DFT results

| crystal | space group | functional | remark | result | lab value |
|---|---|---|---|---|---|
| AgAuTe4 | P2/c, No. 13 | r²SCAN | the same as without the splitting, since it is a metal in r²SCAN | NAC-corrected ω_max at Γ 170 cm-1 | - |
| lacunar spinel GaV4S8 | F-43m, No. 216 | r2SCAN+D3 | - | elastic constant C33 146 GPa; elastic constant C44 61.0 GPa; elastic constant C66 61.0 GPa | - |
| CsCl-type NiAl | - | BEEF-vdW | - | bulk elastic modulus 157 GPa | bulk modulus 166 GPa |
| β-FeB | - | vdW-DF-cx | - | Fe spin magnetic moment ms 1.16 μ_B | ordered moment 1.1 μB (for Fe, 4 K, magnetisation) |